Task: estimate the PET-MAD-S 1.6 (machine-learned potential) result for Al4GaN4As (I-4m2) (-1.5% uniaxial strain along [001]).
Answer: cell volume per atom 12.4 A^3/atom

Q: What does MACE-MPA-0 (machine-learned potential) give for InBPSb (No. 156)?
A: The cell volume per atom is 22.4 A^3/atom.

Q: What does TPSS give for cadmium telluride (No. 221)?
A: The cell volume per atom is 26.6 A^3/atom.
In experiments on CdTe (F-43m), the volume is 34.01 Å³/atom (diffraction).

Task: estimate the PBEsol result for Ba2PbTe3 (P-3m1) (-2% biaxial strain in the (0001) plane).
Answer: cell volume per atom 38.3 A^3/atom

Task: estimate the PBEsol result for ordered Mg0.25Cd0.25Hg0.5Se (No. 2) ((010) biaxial strain, ε = -2.4%).
Answer: cell volume per atom 24.5 A^3/atom

Q: What does PBEsol give for OsTeSe (No. 10)?
A: The cell volume per atom is 20.6 A^3/atom.

Q: What does HSE06 give for PbIr2S6 (P-31m)?
A: The cell volume per atom is 20.1 A^3/atom.

Task: estimate the MACE-MPA-0 (machine-learned potential) result for MoIrCo5Al (No. 38) ((100) biaxial strain, ε = -1%).
Answer: cell volume per atom 11.9 A^3/atom

Task: estimate the PBEsol result for Re2GaC (No. 194).
Answer: cell volume per atom 12.3 A^3/atom

Q: What does r2SCAN give for palmierite-type K2PbMo2O8?
A: The cell volume per atom is 16.7 A^3/atom.

Task: estimate the r2SCAN+SOC result for Pb4CdS2Se3 (R-3m).
Answer: cell volume per atom 26.8 A^3/atom

Q: What does PBEsol give for Ga7N3As4 (No. 160) (at p = 8 GPa)?
A: The cell volume per atom is 16.2 A^3/atom.

Q: What does PBEsol give for ReRh5Ni2 (No. 139)?
A: The cell volume per atom is 12.9 A^3/atom.

Q: What does BEEF-vdW give for Nb8CuNi3In12 (R-3m)?
A: The cell volume per atom is 18.9 A^3/atom.

Q: What does r2SCAN+D3(BJ) give for C4N5S3 (P-1)?
A: The cell volume per atom is 13.5 A^3/atom.
When C4N5S3 (P-1) is measured, the volume is 13.91 Å³/atom (293 K, diffraction).

Q: What does r2SCAN give for ordered Cd0.4Hg0.6S0.4Te0.6 (No. 44) (at p = 1.5 GPa)?
A: The cell volume per atom is 24.9 A^3/atom.